Computed values

When OsRbCsO4 (#82) (I-4-ordered, unlike-pair fraction 78%) is calculated with r2SCAN, the energy measured from that of the I-4 ordering with an unlike-pair fraction of 100% is -0.018 meV atom⁻¹.

When hexagonal La2O2S (P-3m1) is calculated with PBEsol, the lowest zone-center optical phonon frequency (negative if imaginary) is 105.5 cm^-1.

When CoZrGe (#62) (+2% uniaxial strain parallel to [010]) is calculated with HSE06, the V/N is 15.3 Å³ per atom.

We ran r2SCAN on MnNa2S2 (#72) (fixed Na2CoS2 cell) and found that its Debye temperature from elastic constants is 304.5 K.

When calcium ferrite-type Al2CaO4 (#62) (under biaxial strain of +1.5% in the (001) plane) is calculated with rigid-ion Morse (force field), the V/N is 9.5 Å³ per atom. Measurements on unstrained Al2CaO4 (P21/c) find a volume of 12.76 Å³/atom (diffraction).

We ran r2SCAN on wolframite-type NbScO4 and found that its Sc-site bond length averaged over the 8 nearest neighbours is 2.389 Å.

We ran HSE06+D3(BJ) on C2H6Zn (#14) (pressurized to 2 GPa) and found that its electron effective mass is 1.64 m_0.

We ran HSE06 on SnSr3Te4 (#25) (+2% uniaxial strain parallel to [001]) and found that its V/N is 37.0 Å³ per atom.

We ran rev-vdW-DF2 on beta-quartz GeO2 and found that its electron effective mass is 0.38 m_0.

We ran MACE-MPA-0 (machine-learned potential) on Mg2Hg3S2Te3 (R3m) and found that its V/N is 31.9 Å³ per atom.

We ran rVV10 on graphite (C) (#194) (+1.5% uniaxial strain parallel to [1-100]) and found that its strain energy is 6.072 meV atom⁻¹ and its σ (uniaxial, tension positive) is 14.72 GPa.

We ran OFR2 on HfKS2 (#166) and found that its V/N is 21.3 Å³ per atom.

When Pd7AuAl8 (Cm) is calculated with AM05 (remark: doubtful: it includes the strain energy of another functional's geometry), the formation energy is -0.67 eV atom⁻¹.

When MnBr3 (#148) (ferromagnetic (10-10) sheets with alternating magnetization) is calculated with HSE06, the calculated VBM–CBM gap is 1.38 eV.

We ran PBEsol on MgFePd6 (P4/mmm) (-2% biaxial strain in the (001) plane) and found that its V/N is 14.2 Å³ per atom.

We ran mTASK on SnAu3 (#139) and found that its DOS near EF (about ±0.2 eV) is 0.255 states/eV per atom and its mean Fermi speed is 10.39 10⁵ m/s.